First-principles data

At the r2SCAN+D3(BJ) level, rhombohedral AlBNP (R3m) shows a calculated lowest direct band-gap energy E_dir of 2.108 eV.
According to GW (G₀W₀@PBEsol), RbI (Pm-3m) (on the lattice of KI) has a calculated lowest direct band-gap energy E_dir of 5.884 eV. In experiments on unstrained RbI (Fm-3m), the optical gap is 5.7 eV (lowest absorption peak).
At the DFT (r2SCAN) level, orthorhombic HfSn₃O₈ (C222) ((001) in-plane biaxial strain of -2.25%, no out-of-plane cell relaxation) shows an avg. NN distance rNN of 2.023 angstrom, a minimum first-shell distance around Hf of 2.025 angstrom and a longest Hf–X distance (X = first-shell neighbor) of 2.092 angstrom.
At the PET-OMat-S (machine-learned potential) level, monoclinic ordered CrHf₀.₅Ti₀.₅N₂ (P2/m) (strained +1.2% in shear between [100] and [010]) shows a strain-induced change in total energy of 0.580 meV atom⁻¹ and a shearing stress (τ) of 1.602 GPa.
According to DFT (r2SCAN), rhombohedral Li₄Ag₂ZnGe (R3m) (remark: doubtful: it includes the strain energy of another functional's geometry) has a formation energy per atom of -0.26 eV/atom.
According to DFT (PBEsol), orthorhombic Hf₃Nb₅N₈ (Fmm2) has a V/N of 10.7 Å³/atom.
According to HSE06@PBE, tetragonal Cs₂HBr (P4/mmm) has a calculated VBM–CBM gap of 3.80 eV.
At the DFT (PBE) level, HfZr3O8 (P-4m2) (-1.5% biaxial strain in the (001) plane) shows an electron band mass of 0.92 m0.